| Compound | Space group | System | Functional | Atomic volume [Å3/atom] | experimental value |
|---|---|---|---|---|---|
| Nb$_{3}$YC$_{3}$ | P$\bar{6}$m2 | -1.5% biaxial strain in the (0001) plane | PBE | 16.0 | - |
| Sn$_{4}$PbTe$_{5}$ | I4/mmm | +1% biaxial strain in the (100) plane | rSCAN | 33.4 | - |
| silica | Pna2$_{1}$ | +2.4% uniaxial strain along [010] | PET-OMat-S (machine-learned potential) | 15.9 | unstrained SiO2 (P3221): volume = 12.56 Å³/atom (diffraction) |
| AlZnV$_{2}$ | P4/mmm | - | SevenNet-l3i5 (machine-learned potential) | 14.1 | - |
| In4Ga4N3As5 | P3m1 | - | MACE-MPA-0 (machine-learned potential) | 21.8 | - |
| PbCaF$_{4}$ | P4/nmm | - | PET-MAD-S 1.6+D3(BJ) (machine-learned potential) | 15.3 | - |
| hafnium | Ibam | - | r2SCAN | 22.4 | Hf (P63/mmc): volume = 22.35 Å³/atom (diffraction) |
| Al$_{2}$Ti$_{3}$La$_{3}$C$_{2}$ | P4mm | - | r²SCAN+D3(BJ) | 19.8 | - |
| ordered Ge$_{0.5}$Si$_{0.5}$O$_{2}$ | Pc | -1.5% biaxial strain in the (001) plane | CHGNet 0.3.0 (machine-learned potential) | 15.2 | - |
| Zn$_{3}$Be$_{2}$Se$_{2}$Te$_{3}$ | R3m | - | PBE | 24.5 | - |
| cubic germanium selenide | - | - | r2SCAN | 22.2 | GeSe (Pnma): volume = 22.91 Å³/atom (diffraction) |
| MoNb | Cmmm | - | CHGNet 0.3.0 (machine-learned potential) | 17.0 | - |
| Mg$_{4}$GeSiO$_{8}$ | P3m1 | -0.8% uniaxial strain along [0001] | PET-MAD-S 1.6 (machine-learned potential) | 10.6 | - |
| Sr2HfZrO6 | P4/mmm | at 10 GPa | SevenNet-l3i5 (machine-learned potential) | 13.7 | - |
| InGa4P3As2 | R3m | - | GFN1-xTB (tight binding) | 23.4 | - |
| Ruddlesden–Popper Co$_{2}$Sr$_{3}$O$_{5}$Cl$_{2}$ | - | +1.5% uniaxial strain along [110] | PBE+D3(BJ) | 14.9 | unstrained Co2Sr3O5Cl2 (I4/mmm): volume = 15.33 Å³/atom (diffraction) |
| disilicon dinitride oxide | Cmc2$_{1}$ | -1.5% biaxial strain in the (010) plane | PET-OMat-S+D3(BJ) (machine-learned potential) | 11.6 | unstrained Si2N2O (Cmc21): volume = 11.82 Å³/atom (diffraction) |
| SnMnZr$_{10}$As$_{4}$ | I422 | - | PBE | 19.9 | - |
| HgPbSe$_{2}$ | R$\bar{3}$m | - | LAK | 28.4 | - |
| GaN | P63/mmc | - | rev-vdW-DF2 | 15.8 | GaN (P63mc): volume = 11.52 Å³/atom (diffraction) |
| Cu$_{5}$W | P6$_{3}$22 | at 6 GPa | WC | 12.0 | - |
| SnInLi$_{2}$ | Fm$\bar{3}$m | at 6 GPa | LDA | 16.5 | - |
| ordered InP$_{0.6}$As$_{0.4}$ | R3m | - | PBEsol | 26.5 | - |
| ZrSi | Cmmm | - | PBE | 18.2 | ZrSi (Cmcm): volume = 17.49 Å³/atom (diffraction) |